Calculated properties

formula; symmetry; system; functional; remark; result; experiment
α-magnesium dihydride; -; (001)-oriented surface, 4.5 Å thick film; HSE06; -; electron affinity (EA) 1.58 eV; -
monoclinic ordered Mg0.5Cd0.5Cl2; C2/m, monoclinic; point defect Sb_Cd, 1-in-6 replacement; HSE06@PBE; -; "calculated largest eigenvalue gap in the neighborhood of the Fermi level 2.536 eV; calculated E_gap (HOMO-LUMO) 1.741 eV; M_tot per cell 1 Bohr magnetons; largest on-site spin moment 0.338 Bohr magnetons"; -
Rh2O3(II)-type diindium trioxide; -; (010)-oriented surface, 11.2 Å thick film; PBE; -; IP 6.36 eV; In2O3 (Ia-3): ionisation energy = 8.15 eV
tetragonal CaPd2As2; I4/mmm, tetragonal; -; WC; -; calculated electronic band gap 0.00 eV; band gap = 0 eV (ThCr2Si2 type, collapsed tetragonal, a metal, no gap)
orthorhombic Ba2PdO3; Immm, orthorhombic; (100)-oriented surface, 3.9 Å thick film; PBEsol; -; IP 1.37 eV; -
tetragonal Mn2CoNi; P4/mmm, tetragonal; -; LDA; -; magnetic moment 2.08 Bohr magnetons per atom; -
trigonal ordered Cd0.5Zn0.5O; P3m1, trigonal; (11-20)-oriented surface, 10.1 Å thick film; LDA; doubtful: it includes the strain energy of another functional's geometry; surface energy γ 0.89 J m-2; -
Cd3ZnS4; P-43m; -; LDA; -; largest normal-mode wavenumber at the simulation cell's Brillouin-zone center 324.8 cm⁻¹; -
monoclinic Th3B2C3; P2/m, monoclinic; point defect Ga_B, 1-in-8 replacement; PBEsol; -; energy of substitution 0.92 eV; -
hexagonal HfMoN2; P-6m2, hexagonal; (11-20)-oriented surface, 7.2 Å thick film; LDA; -; electron work function 3.58 eV; -
orthorhombic ZrSnS4; Imma, orthorhombic; -; r²SCAN; -; m_e* 0.27 mₑ; -
BP (boron monophosphide); -; (110)-cut slab, ~10 Å thick, outermost P replaced by As; WC; -; calculated minimum vertical band gap 1.575 eV; -
orthorhombic germanium(II) sulfide; -; point defect Te_S, 1-in-16 replacement; HSE06@PBE; -; "calculated largest eigenvalue gap in the neighborhood of the Fermi level 1.576 eV; calculated E_gap (HOMO-LUMO) 1.576 eV"; undoped GeS (Pnma): band gap = 1.59 eV (single crystal, room-temperature absorption)
orthorhombic Co4Ni3PtB4; Amm2, orthorhombic; -; PBEsol; -; V/N 8.9 Å³/atom; -
orthorhombic TaWSi4; Cmmm, orthorhombic; (010)-oriented surface, 15.9 Å thick film; PW91; doubtful: it includes the strain energy of another functional's geometry; surface energy γ 2.14 J m-2; -
monoclinic ordered Si2.5Ge0.5N4; Pm, monoclinic; point defect Ge_i⁰, calculated in a cell of 28 atoms; PBEsol; -; maximum host-atom displacement Δr_max 0.240 Å; -
rhombohedral MnO (manganous oxide); R-3m, rhombohedral; point defect O_i⁰, calculated in a cell of 28 atoms; PBEsol+U; -; "M_tot per cell 2 Bohr magnetons; largest on-site spin moment 4.522 Bohr magnetons"; -
Ge3Si3N8; C2; B substituting for Si (site 2 of 2), 1 in 6; LDA; -; "calculated largest eigenvalue gap in the neighborhood of the Fermi level 2.642 eV; calculated E_gap (HOMO-LUMO) 0.000 eV"; -
Sc3CoC4; Immm; -; PBE; -; calculated electronic band gap 0.00 eV; band gap = 0 eV (a metal, no gap)
WMoSeTe3; P3m1; -; HSE06@PBE; -; "calculated largest eigenvalue gap in the neighborhood of the Fermi level 1.084 eV; calculated E_gap (HOMO-LUMO) 1.084 eV"; -
cubic ordered InAs0.25P0.75; P-43m, cubic; -; PBE+D3(BJ); -; V/N 26.5 Å³/atom; -
PtSe2 (platinum(IV) selenide); -; 2D sheet; HSE06; -; electron affinity (EA) 4.19 eV; -
rhombohedral GaAlO3; R3m, rhombohedral; (11-20)-oriented surface, 10.8 Å thick film; PBEsol; -; IP 6.82 eV; -
trigonal NbSSe; P-3m1, trigonal; -; PBE; doubtful; density of states within about 0.4 eV of the Fermi energy 0.675 states/eV per atom; -